First-principles data

- Pt₂PdNiSi₄ (platinum palladium nickel silicide) [Pm]: DFT-PBEsol lattice constant a 5.442 Å, lattice constant b 3.507 Å, lattice constant c 5.890 Å, density 9.860 g/cm³, mean distance to the nearest neighbour 2.371 Å, β of the conventional cell 90.23 °
- ordered Mg₀.₂Zn₀.₈O [Cm], -1% biaxial strain in the (100) plane: DFT-PBE lattice constant a 10.84 Å, lattice constant b 3.244 Å, lattice constant c 7.920 Å, density 4.969 g/cm³, mean distance to the nearest neighbour 1.988 Å, shortest distance from O to its first shell of neighbours 1.974 Å
- CdI2-type magnesium bromide, -0.5% biaxial strain in the (0001) plane: PBE+D3(BJ) lattice constant a 3.795 Å, lattice constant c 6.282 Å, density 3.902 g/cm³, mean distance to the nearest neighbour 2.665 Å, shortest distance from Br to its first shell of neighbours 2.665 Å, longest distance from Br to its first shell of neighbours 2.665 Å [measured: unstrained MgBr2 (CdI2 type, P-3m1): a = 3.839 Å; unstrained MgBr2 (P-3m1): density = 3.72 g/cm³ (given as specific gravity)]
- Ti₅Ge₃ (titanium germanide) [P6₃/mcm], +2% biaxial strain in the (0001) plane: DFT-PBEsol lattice constant a 7.651 Å, lattice constant c 5.113 Å, density 5.859 g/cm³, mean distance to the nearest neighbour 2.599 Å, shortest distance from Ge to its first shell of neighbours 2.613 Å, longest distance from Ge to its first shell of neighbours 3.069 Å [measured: unstrained Ti5Ge3 (Mn5Si3 type, P63/mcm): a = 7.537, c = 5.223 Å (X-ray diffraction)]
- ordered Ge₂.₅Si₀.₅N₄ [Pm], at 5 GPa: DFT-PBE lattice constant a 7.996 Å, lattice constant b 3.068 Å, lattice constant c 8.011 Å, density 4.907 g/cm³, mean distance to the nearest neighbour 1.813 Å, shortest distance from Ge to its first shell of neighbours 1.831 Å
- SiGe3C4 [P-43m], -3% biaxial strain in the (111) plane: DFT-PBEsol lattice constant a 4.435 Å, density 5.604 g/cm³, mean distance to the nearest neighbour 1.890 Å, shortest distance from C to its first shell of neighbours 1.860 Å, longest distance from C to its first shell of neighbours 1.963 Å, strain normal to the (111) plane 0.820 %
- Ti₃NbB₄ (titanium niobium boride) [Pm]: DFT-PBE lattice constant a 4.614 Å, lattice constant b 3.071 Å, lattice constant c 6.138 Å, density 5.342 g/cm³, mean distance to the nearest neighbour 2.093 Å, β of the conventional cell 90.08 °
- CrFeO3 [R32], +2.25% biaxial strain in the (11-20) plane: DFT-PBE lattice constant a 5.080 Å, lattice constant c 13.98 Å, density 5.079 g/cm³, mean distance to the nearest neighbour 1.958 Å, shortest distance from Cr to its first shell of neighbours 1.947 Å, longest distance from Cr to its first shell of neighbours 2.062 Å [measured: unstrained CrFeO3 (R-3c): density = 5 g/cm³]
- MnPtNi2 [Pmm2], -2.4% biaxial strain in the (010) plane: DFT-PBE lattice constant a 3.592 Å, lattice constant b 3.833 Å, lattice constant c 7.208 Å, density 12.30 g/cm³, mean distance to the nearest neighbour 2.493 Å, shortest distance from Pt to its first shell of neighbours 2.547 Å
- IrPtNi₆Si₈ (iridium platinum nickel silicide) [Pm], -1.2% biaxial strain in the (001) plane: DFT-PBEsol lattice constant a 5.135 Å, lattice constant b 3.348 Å, lattice constant c 11.55 Å, density 8.063 g/cm³, mean distance to the nearest neighbour 2.289 Å, shortest distance from Pt to its first shell of neighbours 2.355 Å
- Cs₆Cr₂O₅ (cesium chromium oxide) [Cm], -0.5% uniaxial strain along [100]: DFT-PBE lattice constant a 7.662 Å, lattice constant b 12.29 Å, lattice constant c 7.594 Å, density 4.633 g/cm³, mean distance to the nearest neighbour 2.393 Å, shortest distance from Cr to its first shell of neighbours 1.786 Å
- fluorite-type strontium fluoride: DFT-PBEsol lattice constant a 5.764 Å, density 4.356 g/cm³, mean distance to the nearest neighbour 2.496 Å [measured: a = 5.8 Å (300 K), density = 4.277 g/cm³ (cubic, single crystal, 300 K)]
- Ba₂YMn₄O₈ (barium yttrium manganese oxide) [Cmmm]: PBE+U lattice constant a 4.103 Å, lattice constant b 27.71 Å, lattice constant c 3.959 Å
- ordered Ta₀.₅Nb₀.₅Ga₃ [P4/mmm], +1.5% biaxial strain in the (001) plane: DFT-r2SCAN lattice constant a 3.846 Å, lattice constant c 8.633 Å, density 9.000 g/cm³, mean distance to the nearest neighbour 2.720 Å, shortest distance from Ta to its first shell of neighbours 2.720 Å, longest distance from Ta to its first shell of neighbours 2.887 Å
- Y₃Ni₃Sb₄ (yttrium nickel antimonide) [I4̄3d]: DFT-PBE lattice constant a 9.487 Å
- InScSi₂O₇ [C2], +2% biaxial strain in the (010) plane: DFT-PBEsol lattice constant a 6.702 Å, lattice constant b 8.399 Å, lattice constant c 4.811 Å, density 4.122 g/cm³, mean distance to the nearest neighbour 1.727 Å, shortest distance from Si to its first shell of neighbours 1.633 Å
- In3BP4 [P-43m], at 1.5 GPa: DFT-PBEsol lattice constant a 5.501 Å, density 4.780 g/cm³, mean distance to the nearest neighbour 2.216 Å, shortest distance from P to its first shell of neighbours 2.034 Å, longest distance from P to its first shell of neighbours 2.034 Å, change in volume -1.736 %
- Pb₂FeNbO₆ (lead iron niobium oxide) [Pmm2], spins ferromagnetic: DFT-PBEsol lattice constant a 3.941 Å, lattice constant b 7.905 Å, lattice constant c 3.973 Å, density 8.842 g/cm³, mean distance to the nearest neighbour 2.065 Å [measured: PbNb0.5Fe0.5O3 (alloy, rhombohedral perovskite, R3m): density = 8.47 g/cm³ (ceramic, 298 K, X-ray density, X-ray diffraction)]
- half-Heusler lithium zinc nitride: DFT (LDA) lattice constant a 4.795 Å, density 5.200 g/cm³, mean distance to the nearest neighbour 2.076 Å [measured: a = 4.877 Å (fluorite type), density = 4.61 g/cm³ (antifluorite type)]
- Sr₂CuTl₂O₆ (strontium copper thallium oxide) [Cmce], -1.6% uniaxial strain along [010]: DFT-PBEsol lattice constant a 5.301 Å, lattice constant b 22.15 Å, lattice constant c 5.340 Å, density 7.876 g/cm³, mean distance to the nearest neighbour 2.101 Å, shortest distance from Tl to its first shell of neighbours 2.035 Å
- InSbS₄ [Cmmm], at 2 GPa: DFT-PBEsol lattice constant a 8.251 Å, lattice constant b 8.613 Å, lattice constant c 3.832 Å, density 4.449 g/cm³, mean distance to the nearest neighbour 2.513 Å, shortest distance from S to its first shell of neighbours 2.503 Å
- V₆PtSi (vanadium platinum silicide) [Pm3̄]: DFT-PBE lattice constant a 4.760 Å, density 8.145 g/cm³, mean distance to the nearest neighbour 2.411 Å, shortest distance from Si to its first shell of neighbours 2.649 Å, longest distance from Si to its first shell of neighbours 2.649 Å
- KGd2Cu3S5 [Cmcm]: PBE+U lattice constant a 3.987 Å, lattice constant b 13.91 Å, lattice constant c 16.64 Å
- TiZr₂SiO₈ [Cmmm], -1% uniaxial strain along [100]: DFT-PBE lattice constant a 6.491 Å, lattice constant b 6.646 Å, lattice constant c 6.171 Å, density 4.820 g/cm³, mean distance to the nearest neighbour 1.896 Å, shortest distance from Si to its first shell of neighbours 1.807 Å
- delafossite ScCuO2 [R-3m], at 1.5 GPa: DFT-PBEsol lattice constant a 3.192 Å, lattice constant c 16.96 Å, density 4.675 g/cm³, mean distance to the nearest neighbour 1.886 Å, shortest distance from Cu to its first shell of neighbours 1.813 Å, longest distance from Cu to its first shell of neighbours 1.813 Å [measured: ScCuO2 (3-layer polytype, R-3m) at ambient pressure: a = 3.223, c = 17.071 Å (powder X-ray diffraction)]
- Si₂CGe [P4̄m2], +2% biaxial strain in the (001) plane: DFT-PBE lattice constant a 3.520 Å, lattice constant c 5.050 Å, density 3.738 g/cm³, mean distance to the nearest neighbour 2.100 Å, shortest distance from C to its first shell of neighbours 2.024 Å, longest distance from C to its first shell of neighbours 2.024 Å
- HfNbO₄ (hafnium niobium oxide) [P4̄m2]: DFT-PBEsol lattice constant a 3.543 Å, lattice constant c 5.037 Å, density 8.810 g/cm³, mean distance to the nearest neighbour 2.048 Å, shortest distance from Hf to its first shell of neighbours 2.058 Å, longest distance from Hf to its first shell of neighbours 2.058 Å
- Ta3SbO10 [P4mm]: DFT-PBEsol lattice constant a 5.276 Å, lattice constant c 9.420 Å, density 5.222 g/cm³, mean distance to the nearest neighbour 1.904 Å
- CsCuCoF6 [Imma]: PBE+U lattice constant a 7.336 Å, lattice constant b 7.433 Å, lattice constant c 10.35 Å
- SnMoSe₄ (tin molybdenum selenide) [P3̄m1]: PBE+D3(BJ) lattice constant a 3.506 Å, lattice constant c 24.84 Å, density 6.663 g/cm³, mean distance to the nearest neighbour 2.646 Å
- NaPbVO₄ (sodium lead vanadium oxide) [Pnma]: PBE+U lattice constant a 10.77 Å, lattice constant b 7.421 Å, lattice constant c 5.635 Å
- rocksalt magnesium selenide: DFT-PBEsol lattice constant a 5.447 Å, density 4.244 g/cm³, mean distance to the nearest neighbour 2.724 Å, shortest distance from Se to its first shell of neighbours 2.724 Å, longest distance from Se to its first shell of neighbours 2.724 Å [measured: a = 5.451 Å (NaCl type), density = 4.27 g/cm³ (halite type)]